Computed values

Crystal	Space group	System	experimental value	Functional	Remark	Result
wurtzite BeSe	-	-	BeSe (F-43m): band gap = 4.2 eV	HSE06@PBE	-	theoretical band gap 4.1 eV
Hf3S2Se3Te	P3m1	+2.4% biaxial strain in the (0001) plane	-	r2SCAN+D3(BJ)	doubtful: the gap is so narrow that the bands may be crossed or inverted	theoretical band gap 0.0 eV
rhombohedral In2GaAlO6	R3	[0001] axis strained uniaxially by +1%	-	GW (G0W0@PBEsol)	-	theoretical band gap 3.8 eV
rhombohedral Mg2PBr	R3m	-	-	LDA	-	theoretical band gap 0.2 eV
monoclinic ordered TiS1.75Te0.25	Pm	-1% biaxial strain parallel to (001)	-	PBE+D3(BJ)	-	lattice constant a 5.752 Å; lattice constant b 3.260 Å; lattice constant c 12.25 Å; density 3.930 g/cm³; mean distance to the nearest neighbour 2.421 Å; shortest distance from Ti to its first shell of neighbours 2.332 Å
Y2CoAlO6	Pmm2	on the lattice of Bi2CoAlO6	-	r2SCAN+rVV10	-	largest spin moment on one atom 3.013 μB
orthorhombic KNaNiF4	Fmm2	-	-	r2SCAN	-	formation energy -2.7 eV per atom
Pt3Pd4NiSi8	Pm	-	-	WC	-	theoretical band gap 0.0 eV
tetragonal Ba3HfSn2O9	P4/mmm	-3% biaxial strain parallel to (001)	-	r2SCAN	-	volume 14 Å³ per atom
delta′-NbN	-	+1.6% biaxial strain parallel to (0001)	unstrained NbN (P63/mmc): volume = 10.55 Å³/atom (diffraction)	PBEsol	-	volume 11 Å³ per atom
monoclinic GeSi3C3Sn	C2	+3% biaxial strain parallel to (001)	-	PET-OMAD-S (machine-learned potential)	-	energy relative to the unstrained cell 20.54 meV/atom; mean in-plane stress, positive in tension 7.617 GPa
Hf2ZrNbO8	Amm2	+1.5% uniaxial strain along [100], other dimensions held	-	PBEsol	-	theoretical band gap 0.0 eV
SnSi3	P3m1	on the lattice of GeSi3	-	LDA	without LO-TO splitting	highest zone-center phonon 532 cm⁻¹
hexagonal HfN	P63/mmc	-	HfN (NaCl type, Fm-3m): formation enthalpy = -369.4 kJ/mol	LDA	-	formation energy -2.4 eV per atom
trigonal Hf2Zr4CN5	P3m1	-	-	PBEsol	-	lattice constant a 3.222 Å; lattice constant c 15.77 Å; density 9.418 g/cm³; mean distance to the nearest neighbour 2.263 Å
orthorhombic Y4HfZrO10	Amm2	-	-	r2SCAN	-	electron effective mass 0.52 electron masses